bcc SF6 (Im-3m), at 8 GPa by MACE-MPA-0+D3(BJ) (machine-learned potential) → V/N 11.7 Å³/atom [lab value: SF6 (C2/m) at ambient pressure: volume 12.64 Å³/atom (diffraction)]
Mg2Pb3 (R-3m), +2.4% [0001]/[11-20] shear strain by PET-OMAD-S (machine-learned potential) (remark: without LO-TO splitting) → highest-frequency Γ mode without LO–TO splitting 195 cm⁻¹
GaLiPbZn2 (I-4m2) by DFT-PBEsol (remark: doubtful: the cell is unstable against strain in DFT) → elastic stiffness coefficient c11 -236.4 GPa, elastic stiffness coefficient c12 322.2 GPa, elastic stiffness coefficient c13 38.14 GPa, elastic stiffness coefficient c33 85.81 GPa, elastic stiffness coefficient c44 4.59 GPa
NP3Pt2 (P21) by DFT-r2SCAN → formation energy per atom -0.44 eV atom⁻¹